{"formula": "ordered CdS₀.₅Se₀.₅", "sg": "P3m1", "case": "-3.6% biaxial strain parallel to (0001), zero out-of-plane strain", "xc": "GGA-PBE", "remark": "without LO-TO splitting", "highest Γ-point phonon frequency [1/cm]": 277}
{"formula": "NaLaAsI", "sg": "P4/mmm", "xc": "GGA-PBE", "remark": "without LO-TO splitting", "highest Γ-point phonon frequency [1/cm]": 175}
{"formula": "BiNiO3", "sg": "R3c", "xc": "MACE-MPA-0 (machine-learned potential)", "remark": "doubtful: it relaxed to a cell whose proportions differ from the given one's by over 8%; without LO-TO splitting", "highest Γ-point phonon frequency [1/cm]": 469}
{"formula": "Sr₂PdO₃ (strontium palladium oxide)", "sg": "Immm", "xc": "r²SCAN", "remark": "without LO-TO splitting", "highest Γ-point phonon frequency [1/cm]": 628}
{"formula": "CsRu₂O₆ (cesium ruthenium oxide)", "sg": "Fd3̄m", "xc": "MACE-MPA-0 (machine-learned potential)", "remark": "without LO-TO splitting", "highest Γ-point phonon frequency [1/cm]": 595}
{"formula": "wurtzite lithium fluoride", "observed": "LiF (Fm-3m): highest zone-centre phonon 305.2 cm⁻¹", "xc": "GGA-PBE", "remark": "without LO-TO splitting", "highest Γ-point phonon frequency [1/cm]": 525}
{"formula": "Sr₂RuNbO₆ (strontium ruthenium niobium oxide)", "sg": "P4/mmm", "xc": "MACE-MPA-0 (machine-learned potential)", "remark": "without LO-TO splitting", "highest Γ-point phonon frequency [1/cm]": 675}
{"formula": "2H-WSe2", "sg": "P63/mmc", "observed": "highest zone-centre phonon 310 cm⁻¹ (resonant Raman scattering)", "xc": "PBE+D3(BJ)", "remark": "without LO-TO splitting", "highest Γ-point phonon frequency [1/cm]": 306}
{"formula": "HfNb3Si4", "sg": "Pm", "xc": "PET-MAD-S 1.6 (machine-learned potential)", "remark": "without LO-TO splitting", "highest Γ-point phonon frequency [1/cm]": 454}
{"formula": "KNaGa2Te4", "sg": "I422", "case": "+2% uniaxial strain along [110]", "xc": "MACE-MPA-0 (machine-learned potential)", "remark": "without LO-TO splitting", "highest Γ-point phonon frequency [1/cm]": 207}
{"formula": "wurtzite cadmium(II) selenide", "case": "+2% uniaxial deformation along [0001]", "xc": "bond-order (force field)", "remark": "without LO-TO splitting", "highest Γ-point phonon frequency [1/cm]": 225}
{"formula": "Al₂NP", "sg": "P3m1", "case": "[0001], [11̄00] shear strain component = +2.25%", "xc": "r²SCAN", "remark": "without LO-TO splitting", "highest Γ-point phonon frequency [1/cm]": 665}